Computed values

TiSn2Se6 (C2/m); rev-vdW-DF2; formation enthalpy: -0.56 eV/atom
W₃TaSe₆Te₂ (Pmm2); MACE-MPA-0 (machine-learned potential) (remark: doubtful: it includes the strain energy of another functional's geometry); formation enthalpy: -0.47 eV/atom
Ru₂PtNiAl₄ (R3̄m); revTPSS; formation enthalpy: -0.78 eV/atom
cubic germanium(II) selenide; LDA; formation enthalpy: -0.25 eV/atom; vs observed: GeSe (Pnma): formation enthalpy -0.261 eV/atom (298.15 K, fluorine combustion calorimetry)
In4AlAs5 (R3m); rev-vdW-DF2; formation enthalpy: -0.23 eV/atom
KLaSi₄ (Pmmm); RPBE+D3 (remark: doubtful: it includes the strain energy of another functional's geometry); formation enthalpy: -0.19 eV/atom
GaTe (gallium monotelluride) (P6₃mc); r²SCAN+rVV10; formation enthalpy: -0.41 eV/atom; vs observed: GaTe (C2/m): formation enthalpy -78.8 kJ/mol (298 K, calorimetry)
Pt2Al3 (P-3m1); SevenNet-0 (machine-learned potential); formation enthalpy: -0.99 eV/atom; vs observed: formation enthalpy -475 kJ/mol (quoted from the de Boer and Pretorius compilations)
HfCrW (Imma); PBE; formation enthalpy: -0.12 eV/atom
HfRuB (P6̄2m); optB88-vdW; formation enthalpy: -0.77 eV/atom
ordered In₀.₂₅Ga₀.₇₅Te (P3m1); PET-MAD-S 1.6+D3(BJ) (machine-learned potential); formation enthalpy: -0.43 eV/atom
Ni2CoInSb (P3m1); PBEsol; formation enthalpy: -0.06 eV/atom
Zr₃S₅Te, free-standing 2D crystal; PBE; formation enthalpy: -1.46 eV/atom
NiAs-type nickel monotelluride; MACE-MPA-0 (machine-learned potential); formation enthalpy: -0.20 eV/atom; vs observed: formation enthalpy -0.184 eV/atom (hexagonal, 298 K)
Mo₃Co₃SnGeSi₂ (Pm); WC (remark: doubtful: it includes the strain energy of another functional's geometry); formation enthalpy: -0.14 eV/atom
ZrMoPCl (Pmm2); PBE+D3(BJ); formation enthalpy: -0.76 eV/atom
SnWO₅ (I4mm); PBEsol (remark: doubtful: it includes the strain energy of another functional's geometry); formation enthalpy: -1.74 eV/atom
NbTi₃O₈ (Pmm2); r2SCAN; formation enthalpy: -3.09 eV/atom
Ti4TeO3 (P-6m2); r2SCAN (remark: doubtful: it includes the strain energy of another functional's geometry); formation enthalpy: -1.76 eV/atom
Ba₃CaTa₂O₉ (barium calcium tantalate) (P3̄m1); LDA (remark: doubtful: it includes the strain energy of another functional's geometry); formation enthalpy: -3.42 eV/atom
BaCd2Sb2 (Cmc21); PET-OMat-S (machine-learned potential); formation enthalpy: -0.46 eV/atom
CdSc2Si2O8 (P-3c1); PW91 (remark: doubtful: it includes the strain energy of another functional's geometry); formation enthalpy: -2.75 eV/atom
Y₂Sc₂AlN₅ (R3m); SevenNet-l3i5 (machine-learned potential); formation enthalpy: -1.60 eV/atom
InGaAl2O6 (R3); PBEsol; formation enthalpy: -2.37 eV/atom